## VSb4O12 (space group P1)
r2SCAN+U results
volume: 12.0 Å³ per atom

## YbIrSb (space group Pnma)
DFT-r2SCAN results
volume: 21.0 Å³ per atom

## HfZr2As3 (space group Immm)
DFT-r2SCAN results
volume: 20.1 Å³ per atom

## SrMnF6 (space group R-3)
r2SCAN+U results
volume: 14.5 Å³ per atom

## CrNi15Sn4 (space group P4/mmm)
DFT-r2SCAN results
volume: 12.2 Å³ per atom

## Pd5Cu6Zn (space group Immm)
DFT-r2SCAN results
volume: 13.1 Å³ per atom

## Rb5Hf2F13 (space group C2/m)
DFT-r2SCAN results
volume: 18.8 Å³ per atom

## NbV2Te6 (space group C2/m)
r2SCAN+rVV10 results
volume: 26.8 Å³ per atom

## digold sulfide (Au2S) (space group Cmcm)
DFT-r2SCAN results
volume: 23.9 Å³ per atom
measured: Au2S (Pn-3m): volume 21.09 Å³/atom (diffraction)

## Rb3Pu3SnSe8 (space group R-3m)
r2SCAN+rVV10 results
volume: 32.8 Å³ per atom

## Mg5Rh3 (space group Cmmm)
DFT-r2SCAN results
volume: 15.8 Å³ per atom

## FrRbSnO3 (space group C2/c)
DFT-r2SCAN results
volume: 21.3 Å³ per atom